## Zr2BC in R-3m, No. 166, Ta at the Zr position (Ta_{Zr}), 1-in-14 replacement
PBE results
lattice parameter along the a axis: 3.351 Å
cell length c: 16.77 Å
mean distance between the dopant and its 6 nearest neighbours: 2.325 Å
change in cell volume per atom: -1.420 %

## ordered SnSe0.5S1.5 in P-3m1, No. 164, sheet, 2L
PBE0@PBE results
calculated bandgap energy: 2.59 eV

## LaAl2Ge2 in P-3m1, No. 164, Si at the Ge position (Si_{Ge}), 1-in-12 replacement
optB86b-vdW results
DOS near EF (about ±0.4 eV): 0.371 states/eV per atom

## (001)-oriented Ni2Cu3 surface in C2/m, No. 12, 4.0 Å thick film
PBE results
maximum local spin moment: 0.395 μB

## (100)-oriented ordered In0.5Ga0.5N surface in Pmn21, No. 31, 10.2 Å thick film
PBEsol results
calculated bandgap energy: 0.77 eV
lab value: In0.5Ga0.5N (alloy, wurtzite, P63mc): band gap = 1.75 eV (film, 295 K, optical absorption)

## TaNbN in P31m, No. 157
TPSS results
DOS near EF (about ±0.4 eV): 0.400 states/eV per atom

## HfNI, neutral Hf vacancy defect (Vac_{Hf}) in a sheet, in-plane strain εxx = εyy = -2%, 24 atoms per cell
PBEsol results
remark: doubtful
workfunction: 5.56 eV

## α-quartz SiO2 in P3121, (0001) surface, 5.5 Å film
PBE results
surface energy: 2.17 J/m^2
lab value: SiO2 (quartz, P3121): mean surface energy = 0.78 J/m² (powder)